Computed values

[WC] Au5InGe in P4/mmm: D(E) averaged from about 0.2 eV below to about 0.2 eV above EF = 0.336 states/eV per atom
[PBEsol+DMFT] FeP2 in I4/mcm: largest paramagnetic-state d-shell local moment at long times = 0.128 Bohr magnetons, max. d-shell μ_inst = 1.663 Bohr magnetons, quasiparticle mass renormalisation = 1.192
[r2SCAN meta-GGA] Ga3Al2AsSb4 in R3m: frequency of the lowest Γ-point optical mode (negative values denote imaginary frequencies) = 35.65 cm^-1
[r2SCAN meta-GGA] titanium carbide in P-6m2: average volume per atom = 10.7 Å3/atom [experiment: TiC (Fm-3m): volume = 10.13 Å³/atom (diffraction)]
[r2SCAN meta-GGA] palladium ditelluride in Pa-3 (remark: doubtful: the k-mesh, or the interpolation on it, may be too coarse): average linear thermal expansion coefficient at 300 K = 11.79 ppm/°C, Grüneisen coefficient at a temperature of 300 K = 1.627 [experiment: PdTe2 (Cd(OH)2 (C6) type, P-3m1): linear thermal expansion coefficient = 30 10⁻⁶/K (along c, 293 to 557 K, high-temperature X-ray diffraction)]
[DFT (PBEsol)] Na2RuO2Cl4 in I4/mmm: stiffness matrix element C33 = 26.86 GPa, stiffness matrix element C44 = 6.98 GPa, Poisson's ratio νH in the Hill approximation = 0.280, longitudinal sound velocity vl (polycrystalline) = 3.234 km/s, vt (polycrystal) = 1.788 km/s, Debye temperature (elastic) = 219.9 K
[r2SCAN meta-GGA] Ag4Sn2S2Te3Se in P1: ΔEf = -0.22 eV atom⁻¹
[EAM (force field)] TaNiCo2Cu2 in Imm2: average volume per atom = 12.4 Å3/atom
[r2SCAN meta-GGA] BaMgCu2 in R-3m: ΔEf = -0.03 eV atom⁻¹
[r2SCAN meta-GGA] bismite (bismuth oxide), at 10 GPa (remark: without LO-TO splitting): highest phonon wavenumber at q = 0 (without LO–TO splitting) = 566 cm^-1
[HSE06 hybrid DFT] PbCd3Se2Te2 in Cm, on the lattice of PbGe3Se2Te2: calculated bandgap = 0.00 eV
[DFT (PBEsol)] Ca4Mg2Sb3As in Cm: calculated min. direct gap = 1.026 eV
[HSE12s] copper indium diselenide in I-42m: calculated bandgap = 2.23 eV [experiment: CuInSe2 (phase not stated): band gap = 1.04 eV (bulk material)]
[r2SCAN+D3(BJ)] W3MoS4Te4 in P3m1: cell parameter a = 3.339 Å, c = 26.62 Å, ρ = 8.309 g/cm3, average distance from each atom to its closest neighbor = 2.544 Å, min. S–1NN distance = 2.424 Å, maximum first-shell S–neighbour separation r_max = 2.448 Å
[DD-r2SCANH] layered hexagonal MgMoN2, +2% uniaxial strain along [0001], other dimensions held: calculated min. direct gap = 2.324 eV
[r2SCAN meta-GGA] Hg6S5Se in C2/m: average of the 6 shortest interatomic distances from the Hg site = 2.780 Å